First-principles data

* rhombohedral RbCd4P3 (R-3m, no. 166): PET-OMat-S (machine-learned potential) lowest optical phonon at the zone centre (negative if imaginary) 38.16 cm⁻¹
* Hf2ZrNbO8 (C222): DFT (r2SCAN) (remark: doubtful: it includes the strain energy of another functional's geometry) formation energy -3.5 eV/atom
* orthorhombic Fe5CoB6 (Amm2, no. 38): PET-OMat-S (machine-learned potential) (remark: without LO-TO splitting) highest zone-center phonon frequency 762 cm-1
* YOBr, 2D slab, at the lattice parameters of SbOBr: hybrid DFT (HSE06) computed smallest direct gap 6.100 eV
* trigonal Al3NP2 (P3m1, no. 156): DFT (r2SCAN) volume 17 Å³/atom
* orthorhombic ordered Hf0.75Zr0.25O2 (Cmmm, no. 65): DFT (PBE) computed band gap 3.5 eV
* orthorhombic AsTaF8 (Cmmm, no. 65): PBE+D3(BJ) (remark: doubtful: the result may have an error that comes from the set-up or the analysis) mean electron effective mass 1.84 m_e
* rhombohedral GaBAsSb (R3m, no. 160): DFT (PBE) density of states within about 0.2 eV of the Fermi level 0.325 states/eV per atom, mean Fermi velocity 9.612 10⁵ m/s
* orthorhombic ZnSnO2 (Pmm2, no. 25): PBE+D3(BJ) density 5.483 g/cm³, mean distance to the nearest neighbour 2.067 Å, lattice constant a 5.499 Å, lattice constant b 5.521 Å, lattice constant c 8.621 Å, mean distance from the Zn site to its 4 nearest neighbours 2.014 Å
* ThCr2Si2-type BaPd2As2: DFT (PBE) volume 22 Å³/atom
* fluorite-type SrCl2 (Fm-3m, no. 225), +1% equibiaxial strain in (001): DFT (PBEsol) density 3.150 g/cm³, mean distance to the nearest neighbour 3.005 Å, shortest distance from Sr to its first shell of neighbours 3.005 Å, longest distance from Sr to its first shell of neighbours 3.005 Å, strain normal to the (001) plane -0.542 %; vs measured: unstrained SrCl2 (cubic, Fm-3m): density 3.052 g/cm³ (298 K)
* orthorhombic W2MoVS8 (Pmm2, no. 25), +2% [001] uniaxial strain, lateral dimensions fixed: PBE+D3(BJ) density of states within about 0.4 eV of the Fermi level 0.240 states/eV per atom, energy relative to the unstrained cell 4.458 meV/atom, uniaxial stress, positive in tension 4.374 GPa
* orthorhombic MnPtPdNi (Pmmm, no. 47): PW91 volume 14 Å³/atom
* brookite (TiO2): Buckingham (force field) volume 11 Å³/atom; vs measured: volume 10.72 Å³/atom (diffraction)
* TaW (Cmmm), +1.2% biaxial strain in the (001) plane: rev-vdW-DF2 volume 17 Å³/atom
* monoclinic ordered In0.75Ga0.25N (Pm, no. 6), +2% biaxial strain parallel to (010), zero out-of-plane strain: GFN1-xTB (tight binding) energy relative to the unstrained cell 7.437 meV/atom, mean in-plane stress, positive in tension 3.544 GPa
* hexagonal RbSr2AsI2 (P-6m2, no. 187): PET-MAD-S 1.6 (machine-learned potential) (remark: without LO-TO splitting) highest zone-center phonon frequency 168 cm-1
* rhombohedral LiBSe2 (R3m, no. 160): MACE-MPA-0 (machine-learned potential) formation energy -0.3 eV/atom
* akimotoite (MgSiO3): DFT (r2SCAN) bulk modulus 212 GPa; vs measured: bulk modulus 212 GPa (ilmenite, adiabatic)
* rhombohedral ordered CdS0.6Se0.4 (R3m, no. 160), at a pressure of 8 GPa: vdW-DF2 mean electron effective mass 0.09 m_e
* Mg5Hg2SeTe6 (Imm2): PET-MAD-S 1.6+D3(BJ) (machine-learned potential) formation energy -0.9 eV/atom
* CdZnTe2 (R-3m): DFT (PBEsol) density of states within about 0.2 eV of the Fermi level 0.458 states/eV per atom, mean Fermi velocity 5.902 10⁵ m/s
* trigonal ordered Sb2Se0.75S0.25 (P3m1, no. 156): MACE-MPA-0 (machine-learned potential) (remark: doubtful: it includes the strain energy of another functional's geometry) formation energy -0.1 eV/atom
* GeP, 2D slab, +2.4% equibiaxial in-plane strain: DFT (PBEsol) (remark: doubtful) hole mass (harmonic mean over directions) 1.642 m_e